Computed values

When W$_3$SnS$_7$Se [P3m1] is calculated with LDA, the calculated energy gap is 0.00 eV. We ran PET-OMAD-S (machine-learned potential) on Pt$_4$Zn$_3$Ga$_3$ [P2/m] (under biaxial strain of +0.8% in the (001) plane) and found that its V/N is 16.1 A^3/atom. We ran vdW-DF-C09 on Ti3Nb2Al3 [P63/mcm] (+1.5% biaxial strain in the (10-10) plane, other dimensions held) and found that its DOS within ~0.4 eV of E$_F$ is 0.895 states/eV per atom. We ran PBE+D3(BJ) on InGa3Te4 [P3m1] and found that its V/N is 31.0 A^3/atom. We ran PBE on niobium arsenide [I4$_1$md] and found that its V/N is 17.9 A^3/atom. Measurements on NbAs (I41md) find a volume of 17.39 Å³/atom (diffraction). When pre-perovskite lead titanate [I4/m] (under biaxial strain of +1.2% in the (001) plane) is calculated with PBEsol, the calculated min. direct gap is 2.261 eV. We ran LDA on PbMn$_2$GeO$_6$ [P4mm] (remark: doubtful) and found that its DOS within ~0.2 eV of E$_F$ is 0.166 states/eV per atom and its spin polarization ratio near the Fermi energy is 79.82 %. We ran PBEsol on an ultrathin sheet of zirconium diselenide (ε$_{yy}$ = +6%, other strain components zero, y in-plane and ⊥ shortest lattice vector) and found that its frequency of the lowest Γ-point optical mode (negative values denote imaginary frequencies) is 94.81 cm-1. When Ta$_7$NbC$_2$N$_2$ [Pm] is calculated with PBEsol, the DOS within ~0.4 eV of E$_F$ is 0.362 states/eV per atom. We ran vdW-DF on Cu$_2$InGaO$_4$ [C2/m] (remark: doubtful) and found that its hole effective mass (harmonic mean over directions) is 3.266 m_0. When Zn$_4$GeSiO$_8$ [I-4] (+0.75% strain applied along the [001] axis) is calculated with PBEsol, the V/N is 11.7 A^3/atom. When PtAl [Pm-3m] (constrained to the NiAl lattice) is calculated with PBE (remark: without LO-TO splitting), the highest phonon wavenumber at q = 0 (without LO–TO splitting) is 347 cm-1. When CsRbH$_2$ [P4/mmm] is calculated with PBE+SOC, the V/N is 30.9 A^3/atom. We ran PBEsol+D3(BJ) on In$_3$AlB$_2$N$_6$ [Cm] and found that its DOS within ~0.4 eV of E$_F$ is 0.065 states/eV per atom. We ran PBEsol on an ultrathin sheet of Sc$_3$In$_2$GaSe$_6$Te$_3$ (remark: doubtful) and found that its electron affinity χ is 5.28 eV. When GeSi$_2$ [P-3m1] (+2.4% strain applied along the [1-100] axis) is calculated with PET-MAD-S 1.6 (machine-learned potential), the frequency of the lowest Γ-point optical mode (negative values denote imaginary frequencies) is 75.45 cm-1. We ran PET-OMat-S (machine-learned potential) on Sc$_2$YAlN$_4$ [C2/m] and found that its ΔH$_f$ is -1.59 eV atom⁻¹. When GeSiO4 [Cmmm] (+2.4% uniaxial strain along [100], other dimensions held) is calculated with PBEsol, the static relative permittivity is 13.6. When HfTiC$_2$O$_8$ [I-4m2] (under an applied pressure of 1.5 GPa) is calculated with vdW-DF-cx, the calculated min. direct gap is 2.340 eV. When ScCrGe$_2$ [Cmcm] is calculated with PBEsol, the mass per unit volume is 5.745 g cm⁻³, the mean distance to the closest neighbouring atom is 2.439 Å, the a-axis length is 4.020 Å, the cell parameter along the b axis is 15.23 Å, the c lattice constant is 4.573 Å and the average of the 15 shortest interatomic distances from the Sc site is 3.193 Å. We ran LDA on WN [P63/mmc] and found that its V/N is 9.8 A^3/atom. When WN (P-6m2) is measured, the volume is 10.23 Å³/atom (diffraction). We ran PBEsol on Tl3Br2I [P-6m2] (+1% uniaxial strain along [0001]) and found that its mean transverse strain ε$_{trans}$ is -0.512 %. We ran r²SCAN on Rb3FeAs2O8 [C2/m] and found that its total magnetic moment per atom is 0.00 μB per atom. When Sc$_5$InN$_6$ [C2/m] (under biaxial strain of +1.6% in the (001) plane) is calculated with PET-OMAD-S (machine-learned potential), the V/N is 11.6 A^3/atom. When NbMnB$_4$ [Pmmm] (+1.5% strain applied along the [010] axis) is calculated with PBEsol, the V/N is 8.4 A^3/atom. When ZrReS2Se2 [P-6m2] (on the lattice of WReS2Se2) is calculated with LDA, the DOS within ~0.2 eV of E$_F$ is 0.806 states/eV per atom. We ran PBE+D3 on Na$_5$InGe$_2$ [P2$_1$/m] (+1.6% strain applied along the [100] axis) and found that its calculated energy gap is 0.00 eV. We ran PET-MAD-S 1.6 (machine-learned potential) on SnSi5C6 [P3m1] and found that its C$_{44}$ is 125.9 GPa. We ran PET-MAD-S 1.6 (machine-learned potential) on TaNb$_7$N$_8$ [Fmm2] (uniaxial strain ∥ [001]: -3%, transverse dimensions constant) and found that its E$_{strain}$ is 15.65 meV atom⁻¹ and its uniaxial stress (tension positive) is -15.82 GPa. We ran PBEsol on cubic zirconia and found that its V/N is 10.9 A^3/atom. In the lab, it shows a volume of 11.34 Å³/atom (diffraction). When Pb$_4$SnS$_4$Te [R3m] (+3% strain applied along the [010] axis) is calculated with HSE03, the calculated energy gap is 0.25 eV. When LaY [P-6m2] (under an applied pressure of 2 GPa) is calculated with LDA, the a-axis length is 3.498 Å, the c lattice constant is 5.649 Å, the mass per unit volume is 6.321 g cm⁻³, the mean distance to the closest neighbouring atom is 3.472 Å, the minimum distance from Y to its nearest neighbors is 3.472 Å and the maximum first-shell Y–neighbour separation r$_{max}$ is 3.498 Å.